- (010) orthorhombic FeCoAs₂ surface (Pmn2₁), 15.6 Å thick: PBEsol (remark: doubtful) theoretical electronic band gap 0.00 eV
- MnB, (001) film, about 8 Å thick, with Fe for the outermost Mn: r2SCAN theoretical electronic band gap 0.00 eV
- (010) orthorhombic SrSnS₃ surface (Pnma), 5.8 Å thick: HSE06@PBE theoretical electronic band gap 2.61 eV
- rhombohedral RuFe₃C₄ (R3): LDA theoretical electronic band gap 0.23 eV
- RbO3Cl (R3m): PBE0@PBE theoretical electronic band gap 7.76 eV
- 2H-WS₂ (P6₃/mmc), isolated sheet, 3-layer: HSE06@PBE theoretical electronic band gap 1.74 eV; vs lab value: WS2 (2H, P63/mmc): optical gap = 1.99 eV (monolayer, film, photoluminescence)
- (010) monoclinic Zn₂CdHg₃Te₆ surface (Cm), 20.1 Å thick: LDA theoretical electronic band gap 0.82 eV
- Bi5SbTe5Se (P3m1): PBE+D3(BJ) theoretical electronic band gap 0.00 eV